Computed values

When B1 C1 Ti2 (space group Amm2, orthorhombic) is calculated with HSE06 (remark: without LO-TO splitting), the highest optical phonon frequency at Γ is 717 cm^-1. When Ge1 S1 Y2 (space group R-3m, rhombohedral) is calculated with LDA (remark: without LO-TO splitting), the highest optical phonon frequency at Γ is 269 cm^-1. We ran r2SCAN on Ca2 S5 W1 (space group C2, monoclinic) (remark: without LO-TO splitting) and found that its highest optical phonon frequency at Γ is 476 cm^-1. When Al2 Hf1 Ta1 (space group Cmmm, orthorhombic) (on the lattice of TiTaAl2) is calculated with r2SCAN (remark: without LO-TO splitting), the highest optical phonon frequency at Γ is 362 cm^-1. We ran PET-MAD-S 1.6+D3(BJ) (machine-learned potential) on CO2 (space group P42/mnm) (at 2 GPa) (remark: without LO-TO splitting) and found that its highest optical phonon frequency at Γ is 2291 cm^-1. Experiment gives CO2 (alpha-CO2 (cubic), Pa-3) a highest zone-centre phonon of 2344 cm⁻¹ (film, 65 K, infrared transmission spectroscopy). When F6 Ir1 Pb1 (space group R-3, rhombohedral) is calculated with SevenNet-l3i5 (machine-learned potential) (remark: without LO-TO splitting), the highest optical phonon frequency at Γ is 600 cm^-1. We ran PBEsol on Mo3 W4 (space group R-3m, rhombohedral) (remark: without LO-TO splitting) and found that its highest optical phonon frequency at Γ is 241 cm^-1. When TiNb2Mn3 (space group P4/mmm) (+0.5% uniaxial strain along [100]) is calculated with SevenNet-l3i5 (machine-learned potential) (remark: without LO-TO splitting), the highest optical phonon frequency at Γ is 293 cm^-1. We ran SevenNet-0 (machine-learned potential) on Al2 As2 Bi1 In1 (space group P3m1, trigonal) (remark: without LO-TO splitting) and found that its highest optical phonon frequency at Γ is 319 cm^-1. When Mo1 V4 Zr1 (space group F-43m, cubic) is calculated with PBEsol (remark: without LO-TO splitting), the highest optical phonon frequency at Γ is 348 cm^-1. When Ni1 Se2 (space group P-3m1, trigonal) is calculated with rVV10 (remark: without LO-TO splitting), the highest optical phonon frequency at Γ is 246 cm^-1. We ran SevenNet-l3i5 (machine-learned potential) on Ga1 N1 Rh1 Sr2 (space group P4/mmm, tetragonal) (remark: without LO-TO splitting) and found that its highest optical phonon frequency at Γ is 751 cm^-1. When As2 Cs2 K2 Zn1 (space group R-3m, rhombohedral) (on the lattice of Cs2K2ZnSb2) is calculated with SOGGA (remark: without LO-TO splitting), the highest optical phonon frequency at Γ is 293 cm^-1. When Al1 La5 (space group Cmmm, orthorhombic) is calculated with PBEsol (remark: without LO-TO splitting), the highest optical phonon frequency at Γ is 173 cm^-1. We ran r2SCAN on CsAgTe (space group P-6m2) (remark: without LO-TO splitting) and found that its highest optical phonon frequency at Γ is 128 cm^-1. When Hg2 Mg1 S1 Se2 (space group Cmc2₁, orthorhombic) is calculated with PBEsol (remark: without LO-TO splitting), the highest optical phonon frequency at Γ is 347 cm^-1. When Cs1 H2 I4 K1 (space group I422, tetragonal) is calculated with PET-MAD-S 1.6 (machine-learned potential) (remark: without LO-TO splitting), the highest optical phonon frequency at Γ is 839 cm^-1. When Zn2In (space group Pmmn) is calculated with PBEsol (remark: without LO-TO splitting), the highest optical phonon frequency at Γ is 220 cm^-1. We ran PBEsol on Br1 K2 Na1 O1 (space group P4/mmm, tetragonal) (remark: without LO-TO splitting) and found that its highest optical phonon frequency at Γ is 410 cm^-1. We ran PET-MAD-S 1.6+D3(BJ) (machine-learned potential) on AgZnCl3 (space group Cmc21) (remark: without LO-TO splitting) and found that its highest optical phonon frequency at Γ is 315 cm^-1. When Mn5 Pt1 (space group Cmmm, orthorhombic) is calculated with PET-OMat-S (machine-learned potential) (remark: without LO-TO splitting), the highest optical phonon frequency at Γ is 235 cm^-1. When 211 MAX phase Nb₂AlC is calculated with PBEsol (remark: without LO-TO splitting), the highest optical phonon frequency at Γ is 655 cm^-1. When Cs5H3F2 (space group C2/m) (+2.4% biaxial strain in the (001) plane) is calculated with r2SCAN (remark: without LO-TO splitting), the highest optical phonon frequency at Γ is 636 cm^-1. When Al1 Cu1 Ni1 Ti1 (space group F-43m, cubic) (+1% biaxial strain in the (001) plane, other dimensions held) is calculated with EAM (force field) (remark: without LO-TO splitting), the highest optical phonon frequency at Γ is 244 cm^-1. We ran HSE06 on Ni1 Ru2 W1 (space group P4/mmm, tetragonal) (-2% uniaxial strain along [001]) (remark: without LO-TO splitting) and found that its highest optical phonon frequency at Γ is 258 cm^-1. We ran rVV10 on Bi2 Ge1 S4 (space group R-3m, rhombohedral) (at 1.5 GPa) (remark: without LO-TO splitting) and found that its highest optical phonon frequency at Γ is 266 cm^-1. We ran SevenNet-l3i5 (machine-learned potential) on Cs1 Li2 Rb1 Se2 (space group P4mm, tetragonal) (remark: without LO-TO splitting) and found that its highest optical phonon frequency at Γ is 313 cm^-1. We ran PBEsol on Al1 Ba2 Li3 (space group Cm, monoclinic) (remark: without LO-TO splitting) and found that its highest optical phonon frequency at Γ is 283 cm^-1. We ran LDA on B2 N1 P1 (space group I-42d, tetragonal) (remark: without LO-TO splitting) and found that its highest optical phonon frequency at Γ is 941 cm^-1. When Ba1 Cu1 Zn2 (space group R3m, rhombohedral) is calculated with PET-OMAD-S (machine-learned potential) (remark: without LO-TO splitting), the highest optical phonon frequency at Γ is 208 cm^-1. When C3 Mo4 Ta1 V1 (space group P3m1, trigonal) is calculated with PET-OMat-S (machine-learned potential) (remark: without LO-TO splitting), the highest optical phonon frequency at Γ is 648 cm^-1. When Ag1 Co2 Ru1 (space group P3m1, trigonal) (at 9 GPa) is calculated with PBEsol (remark: without LO-TO splitting), the highest optical phonon frequency at Γ is 336 cm^-1.